Simulation summary

Calculations on C3H6N8 (P-1) (+2% biaxial strain in the (001) plane) with PET-OMat-S+D3(BJ) (machine-learned potential) yield a volume of 9.0 Å³/atom. As measured, unstrained C3H6N8 (P-1) has a volume of 8.57 Å³/atom (150 K, diffraction).